[DFT (PBEsol)] rhombohedral In2PSb in R3m, No. 160, (11-20)-oriented surface, 6.6 Å thick layer: E_vac − E_VBM = 4.86 eV
[r²SCAN+D3(BJ)] trigonal InGaSe2 in P3m1, No. 156, 2D sheet, 4L: E_vac − E_VBM = 5.71 eV
[AM05] wurtzite AlSb in P63mc, (10-10) surface, 15.0 Å film: E_vac − E_VBM = 4.63 eV [observed: AlSb (phase not stated): ionisation energy 5.22 eV (photothreshold)]
[DFT (PBEsol)] cristobalite-type germanium(IV) oxide in P41212, No. 92, (001)-oriented surface, 9.0 Å thick layer: E_vac − E_VBM = 8.08 eV
[HSE06@PBE] trigonal InAlN2 in P3m1, No. 156, (11-20)-oriented surface, 9.9 Å thick layer: E_vac − E_VBM = 6.06 eV
[DFT (PBE)] rhombohedral Cd2SSe in R3m, No. 160, (11-20)-oriented surface, 8.4 Å thick layer: E_vac − E_VBM = 5.87 eV
[HSE06 hybrid DFT] GeMg2Se3 in P-3m1, (11-20) surface, 7.9 Å film: E_vac − E_VBM = 5.33 eV
[r²SCAN+D3(BJ)] monoclinic W2MoS4Se2 in Cm, No. 8, 2D sheet, 2L (remark: doubtful): E_vac − E_VBM = 5.43 eV
[r²SCAN+rVV10] δ-gallium monoselenide, 2D sheet, 2L: E_vac − E_VBM = 5.70 eV [observed: GaSe (phase not stated): ionisation energy 5.4 eV]
[HSE06@PBE] ε-InSe in P-6m2, sheet, 2 layers: E_vac − E_VBM = 6.00 eV
[optB88-vdW] 1T-hafnium(IV) sulfide, 2D sheet, 4L: E_vac − E_VBM = 6.71 eV
[DFT-LDA] monoclinic GeSiP2 in Cm, No. 8, 2D sheet, 1L: E_vac − E_VBM = 5.84 eV
[DFT-LDA] α-cristobalite SiO2 in P41212, (001) surface, 7.0 Å film: E_vac − E_VBM = 8.33 eV [observed: SiO2 (amorphous): ionisation energy 9.4 eV]
[DFT (PBEsol)] GeSb2SeTe3, 2D sheet (remark: doubtful): E_vac − E_VBM = 4.37 eV
[HSE06@PBE] Ga2SeS in R3m, sheet, 2 layers (remark: doubtful): E_vac − E_VBM = 5.83 eV
[DFT-LDA] tetragonal In2GaAs3 in I-4m2, No. 119, (100)-oriented surface, 4.2 Å thick layer: E_vac − E_VBM = 5.24 eV
[DFT (PBE)] lead monoselenide (PbSe), film, in (110) orientation,, about 15 Å thick, with tin in place of the outermost lead: E_vac − E_VBM = 4.45 eV
[DFT (PBEsol)] hexagonal Na3LiS4 in P-6m2, No. 187, (11-20)-oriented surface, 8.6 Å thick layer: E_vac − E_VBM = 4.14 eV
[PW91] trigonal In2NP in P3m1, No. 156, (11-20)-oriented surface, 5.8 Å thick layer: E_vac − E_VBM = 5.15 eV
[r2SCAN meta-GGA] tetragonal InAlP2 in P-4m2, No. 115, (100)-oriented surface, 18.0 Å thick layer: E_vac − E_VBM = 5.54 eV
[HSE06@PBE] trigonal HfSSe in P3m1, No. 156, 2D sheet, 3L (remark: doubtful): E_vac − E_VBM = 6.08 eV
[HSE06@PBE] neighborite (sodium magnesium trifluoride), (001)-oriented surface, 8.0 Å thick layer: E_vac − E_VBM = 9.80 eV
[DFT (PBE)] trigonal CdZnSe2 in P3m1, No. 156, (11-20)-oriented surface, 8.2 Å thick layer: E_vac − E_VBM = 5.83 eV
[HSE06@PBE] WSeS in P-3m1, sheet, 1 layer (remark: doubtful): E_vac − E_VBM = 5.28 eV
[HSE06 hybrid DFT] trigonal SrBi2O6 in P-31m, No. 162, (11-20)-oriented surface, 11.1 Å thick layer: E_vac − E_VBM = 8.17 eV
[DFT-LDA] monoclinic W2MoS5Se in Cm, No. 8, 2D sheet, 2L (remark: doubtful): E_vac − E_VBM = 5.24 eV
[DFT (PBEsol)] monoclinic Ga2Al2GeO8 in C2/m, No. 12, (001)-oriented surface, 22.9 Å thick layer: E_vac − E_VBM = 6.77 eV
[HSE06@PBE] monoclinic AgAsO2 in C2, No. 5, (001)-oriented surface, 18.9 Å thick layer: E_vac − E_VBM = 6.08 eV
[DFT (PBEsol)] CdSe2O5 in C2/c, (001) surface, 7.8 Å film: E_vac − E_VBM = 6.60 eV
[DFT (PBE)] 3R-tungsten(IV) sulfide in R3m, No. 160, 2D sheet, 4L (remark: doubtful): E_vac − E_VBM = 4.80 eV [observed: WS2 (R3m): ionisation energy 5.74 eV (film, 1 layer)]
[HSE06@PBE] zinc-blende gallium mononitride, (110)-oriented surface, 11.1 Å thick layer: E_vac − E_VBM = 6.64 eV [observed: GaN (P63mc): ionisation energy 7.5 eV (p-type; sum of electron affinity and band gap)]
[PBE+U] cuprite (red copper oxide), (111)-oriented surface, 5.0 Å thick layer: E_vac − E_VBM = 5.34 eV [observed: ionisation energy 5.62 eV (cuprite, simple cubic, (111) face, 300 K, photoemission with 6 eV laser light)]